| Formula | Symmetry | Case | Theory | Remark | Result | measured |
|---|---|---|---|---|---|---|
| SeVO4F | C2/c | - | DFT (r2SCAN) | - | highest spin moment of any atom 1.840 μB | - |
| Co4CrSbO8 | C2/m | - | PBE+U | - | highest spin moment of any atom 2.920 μB | - |
| MnZnGe | P2_1/m | - | DFT (PBE) | - | highest spin moment of any atom 2.580 μB | - |
| lead iron tantalate | P4/mmm | +5.4% shear strain between [110] and [001] | hybrid DFT (HSE06) | not the ground state | highest spin moment of any atom 4.256 μB | unstrained Pb2FeTaO6 (alloy, R3m): ordered moment = 3.08 μB (for Fe, 10 K, neutron powder diffraction) |
| VCrCl6 | - | two-dimensional crystal | DFT (r2SCAN) | - | highest spin moment of any atom 2.768 μB | - |
| Sc2MnIr5B2 | P4/mbm | - | DFT (PBE) | - | highest spin moment of any atom 3.430 μB | - |
| VOCl | Pmmn | - | r2SCAN+D3(BJ) | - | highest spin moment of any atom 1.524 μB | ordered moment = 1.3 μB (for V, 2 K, neutron powder diffraction) |
| nickel(II) oxide | R-3m | -1.5% biaxial strain in the (0001) plane | DFT (PBE) | - | highest spin moment of any atom 1.333 μB; strain energy per atom 3.310 meV/atom; average in-plane normal stress (+ tensile, − compressive) -3.613 GPa | unstrained NiO (rhombohedral, R-3m): ordered moment = 2 μB (for Ni, neutron diffraction) |